In experiments on MoI2 (Cmce), the formation enthalpy is -105 kJ/mol, or -0.363 eV/atom. PBEsol predicts that MoI2 (molybdenum diiodide) in Cmce has an enthalpy of formation of -0.39 eV per atom.
Experiment gives DyAs (Fm-3m) a = 5.79 Å (NaCl type, 298 K). r2SCANh gives DyAs (dysprosium arsenide) in Fm-3m an a-axis length of 5.802 Å.
In experiments on NiSi (Pnma), the volume is 12.09 Å³/atom (diffraction). LAK gives MnP-type NiSi in Pnma a volume per atom of 12.2 Å³/atom.
LDA predicts that CeOs4P12 in Im-3 has a magnetic moment of 0.00 μB/atom.
Experimentally, SrMg3SiN4 (I41/a) has a = 11.495, c = 13.512 Å (293 K, diffraction). HSE06 predicts that SrMg3SiN4 in I41/a has an a-axis length of 11.504 Å and a c-axis length of 13.521 Å.
Measurements on InCl3 (C2/m) find a formation enthalpy of -128.4 kcal/mol (298 K). HSE06 gives InCl3 (indium(III) chloride) in C2/m an enthalpy of formation of -1.24 eV per atom.
In the lab, YB4 (P4/mbm) shows a = 7.09, c = 4.01 Å (tetragonal D1e). B3LYP predicts that YB4 (yttrium tetraboride) in P4/mbm has an a-axis length of 7.112 Å and a c-axis length of 4.038 Å.
HSE06+D3 gives buetschliite (K2Ca(CO3)2) a c33 of 56.8 GPa, a c44 of 13.8 GPa and a c66 of 45.5 GPa.
r2SCANh gives BeAlSiO4(OH) in P21/c a c33 of 332 GPa, a c44 of 111 GPa and a c66 of 84.5 GPa.
As measured, WTe2 (Pmn21) has a formation enthalpy of -38 kJ/mol (single crystal, 298.15 K, fluorine combustion calorimetry). rVV10 gives WTe2 (tungsten ditelluride) in Pmn21 an enthalpy of formation of 0.01 eV per atom.
Experimentally, Tl6SeI4 (P4/mnc) has a volume of 37.04 Å³/atom (diffraction). PBE0 gives Tl6SeI4 (thallium selenoiodide) in P4/mnc a volume per atom of 40.6 Å³/atom.
Experiment gives Ni3Si (Pm-3m) a = 3.504 Å. r2SCAN+D4 gives Ni3Si in Pm-3m an a-axis length of 3.454 Å.
In the lab, Dy4GaSbS9 (Aea2) shows a volume of 21.73 Å³/atom (293 K, diffraction). B3LYP predicts that Dy4GaSbS9 in Aea2 has a volume per atom of 23.2 Å³/atom.
PBE0 predicts that BaV2O6·H2O in P212121 (r²SCAN-relaxed geometry) has a computed minimum direct band gap of 5.54 eV.
RPBE gives Nd3Ni13B2 in P6/mmm (remark: 4f moments left out) a spin magnetic moment μS on the nickel atom of 0.33 μB.
revPBE gives filled skutterudite CeFe4P12 in Im-3 a spin magnetic moment μS on the cerium atom of 0.00 μB.